Calculated properties

We ran DFT (PBE) on Ca2Ag3Ga3 (Pm) and found that its cell parameter a is 5.938 angstrom, its lattice parameter b is 4.481 angstrom, its cell parameter along the c axis is 7.105 angstrom, its volumetric mass density is 5.918 g cm⁻³, its mean NN distance is 2.873 angstrom and its ∠(a, c) of the conventional cell is 114.6 °.
When calcite (calcium carbonate) is calculated with optB88-vdW, the volume is 12 Å³ per atom. When it is measured, the volume is 12.27 Å³/atom (diffraction).
When rhombohedral Zn3CdO4 (R3m) is calculated with DFT (r2SCAN), the harmonic mean of the directional hole effective masses is 0.415 m_0.
We ran DFT (PBE) on trigonal Cd4S3Se (P3m1) and found that its cell parameter a is 4.241 angstrom, its cell parameter along the c axis is 13.83 angstrom, its volumetric mass density is 4.816 g cm⁻³, its mean NN distance is 2.581 angstrom, its distance from sulfur to the closest atom in its first coordination shell is 2.567 angstrom and its largest S–ligand distance in the first coordination shell is 2.580 angstrom.
When tetragonal Hf2SrPbO6 (P4/mmm) is calculated with DFT (PBEsol), the volume is 14 Å³ per atom.
We ran DFT-LDA on cubic Cd4Te3Se (P-43m) ((111) plane strained biaxially by -3%) and found that its volume is 31 Å³ per atom.
We ran PET-OMat-S (machine-learned potential) on cubic cesium lead bromide (Pm-3m) (at p = 2 GPa) and found that its volume is 40 Å³ per atom. As measured, CsPbBr3 (Pm-3m) at ambient pressure has a volume of 40.45 Å³/atom (diffraction).
We ran GFN1-xTB (tight binding) on tetragonal B4SbAs2P (P-42m) and found that its bulk modulus K is 146 GPa.
When ZrV5CN5 (P3m1) (+2% biaxial strain in the (0001) plane) is calculated with GFN1-xTB (tight binding) (remark: doubtful: it relaxed to a cell whose proportions differ from the given one's by over 8%), the volume is 9 Å³ per atom.
When a nanosheet of lead selenite (biaxial in-plane strain ε = +1.5%) is calculated with PBE0@PBE, the calculated minimum direct energy gap is 5.712 eV.
When rhombohedral MoWS4 (R3m) (biaxially strained by +2.25% in the (0001) plane, cell otherwise fixed) is calculated with GFN1-xTB (tight binding) (remark: doubtful: it relaxed to a cell whose proportions differ from the given one's by over 8%), the harmonic mean of the directional hole effective masses is 0.633 m_0, the strain-induced change in total energy is 11.46 meV per atom and the average of the two in-plane principal stresses (tension taken as positive) is 4.562 GPa.
When SnSi4C5 (P3m1) is calculated with GW (G0W0 from PBE), the calculated minimum direct energy gap is 3.026 eV.
When monoclinic LuYCl6 (C2) (+0.5% strain applied along the [100] axis) is calculated with PBE+D3(BJ), the strain-induced change in total energy is 0.048 meV per atom and the σ_uniaxial (tensile > 0) is 0.104 GPa.
We ran optB86b-vdW on CsCl-type platinum manganese (remark: not the ground state) and found that its magnetization M is 2.2 Bohr magnetons per atom.
When trigonal AlCu (P3m1) is calculated with DFT (PBEsol), the calculated band-gap energy is 0.0 eV. Experiment gives AlCu (body-centered orthorhombic) a band gap of 0 eV (metallic, no gap).
When monoclinic SnSi5Ge6 (Pm) (+1.6% strain applied along the [100] axis) is calculated with DFT (r2SCAN), the largest Si–ligand distance in the first coordination shell is 2.475 angstrom and the mean strain normal to the load axis is -0.294 %.